Computed values

Task: estimate the GGA-PBEsol result for LaCoPbN (P4/nmm).
Answer: net moment 0.1 μB/atom

Q: What does LDA give for Pt3Fe3Cu2 (Cmmm)?
A: The net moment is 1.2 μB/atom.

Q: What does TPSS give for RbCuMnTe2 (I-4m2)?
A: The net moment is 1.0 μB/atom.

Q: What does GGA-PBEsol give for W2RuCo3 (R-3m) (on the lattice of Nb2RuCo3)?
A: The net moment is 0.4 μB/atom.

Task: estimate the vdW-DF-cx result for Cs2RbCuF6 (Fm-3m).
Answer: net moment 0.2 μB/atom

Q: What does PBEsol+SOC give for ScMnFe2C (P4/mmm)?
A: The net moment is 0.7 μB/atom.

Q: What does LDA give for NaTbO2 (I4_1/amd)?
A: The net moment is 1.5 μB/atom.

Task: estimate the r²SCAN result for ZnCuMo2O8 (P-1).
Answer: net moment 0.1 μB/atom

Task: estimate the WC result for MoCo2Al (Fm-3m) (spins up-up-down-down).
Answer: net moment 0.0 μB/atom

Q: What does HSE06 give for UBiTe (P4/nmm) (+3% biaxial strain in the (001) plane)?
A: The net moment is 0.9 μB/atom.
Experimentally, unstrained UBiTe (P4/nmm) has a saturation moment per atom of 0.7333 μB (single crystal, along c, 2 K, VSM magnetisation against field).

Q: What does HSE06 give for trigonal FeGa2S4 (spins alternating (10-10) planes)?
A: The net moment is 0.0 μB/atom.

Task: estimate the r²SCAN result for IrCo5Al2 (Amm2).
Answer: net moment 1.1 μB/atom

Task: estimate the HSE06 result for K2BaMnV2O8 (P-3m1) (-1% biaxial strain in the (11-20) plane).
Answer: net moment 0.4 μB/atom

Task: estimate the LDA result for tetrataenite (NiFe) (+6.75% shear strain between [001] and [110]).
Answer: net moment 1.5 μB/atom
In experiments on unstrained Fe0.5Ni0.5 (alloy, Fm-3m), the saturation moment per atom is 1.69 μB (experimental value quoted from Swartzendruber et al.).

Task: estimate the r2SCAN+rVV10 result for H4NiO2I2 (Pmna) (at 2.5 GPa).
Answer: net moment 0.2 μB/atom

Task: estimate the PBEsol+SOC result for CaReF6 (R-3).
Answer: net moment 0.4 μB/atom

Q: What does r²SCAN give for Cs2MoF6 (P-3m1)?
A: The net moment is 0.2 μB/atom.

Task: estimate the LDA (VWN) result for CrPt12Zn3 (P4/mmm) (-0.5% biaxial strain in the (001) plane).
Answer: net moment 0.1 μB/atom

Q: What does r²SCAN give for CuMoFe2Pt4 (P4/mmm)?
A: The net moment is 0.9 μB/atom.

Q: What does r²SCAN give for CoAg (P3m1) (on the lattice of CoCu)?
A: The net moment is 0.8 μB/atom.

Q: What does vdW-DF2 give for Mn4GeC2As (P-6m2)?
A: The net moment is 0.9 μB/atom.

Q: What does r²SCAN give for MnFe5Co2 (Pmmm) (on the lattice of MnFe5Pd2)?
A: The net moment is 2.7 μB/atom.

Q: What does r2SCAN+rVV10 give for Cs2CuNiCl6 (P-3m1) (on the lattice of Rb2CuNiCl6)?
A: The net moment is 0.3 μB/atom.

Q: What does vdW-DF-cx give for CoSn (Pm-3m) (on the lattice of CoAl) (remark: doubtful)?
A: The net moment is 0.0 μB/atom.

Task: estimate the r²SCAN result for RuNi5 (Amm2) (+3.6% biaxial strain in the (010) plane, other dimensions held).
Answer: net moment 0.8 μB/atom

Task: estimate the GGA-PBEsol result for Rh4NiCu5 (P3m1) (-0.5% biaxial strain in the (0001) plane) (remark: doubtful).
Answer: net moment 0.1 μB/atom

Task: estimate the GGA-PBEsol result for Mn2C (Pnnm) (spins 90° spiral).
Answer: net moment 0.0 μB/atom

Task: estimate the r²SCAN result for MnIr4CuGa2 (P4/mmm).
Answer: net moment 0.0 μB/atom

Q: What does GGA-PBEsol give for V2Cr2Al5 (Immm) (-1% biaxial strain in the (001) plane)?
A: The net moment is 0.2 μB/atom.

Q: What does TASK give for MnTcF6 (Fm-3m) (spins ferromagnetic)?
A: The net moment is 0.2 μB/atom.

Task: estimate the r²SCAN result for Ti2Cu3 (P4/nmm) (+2.25% shear strain between [100] and [001]).
Answer: net moment 0.1 μB/atom

Task: estimate the GGA-PBEsol result for γ′-Ni3Al (-0.8% uniaxial strain along [111]).
Answer: net moment 0.2 μB/atom
In the lab, unstrained Ni3Al (L12, Pm-3m) shows a saturation moment per atom of 0.0575 μB.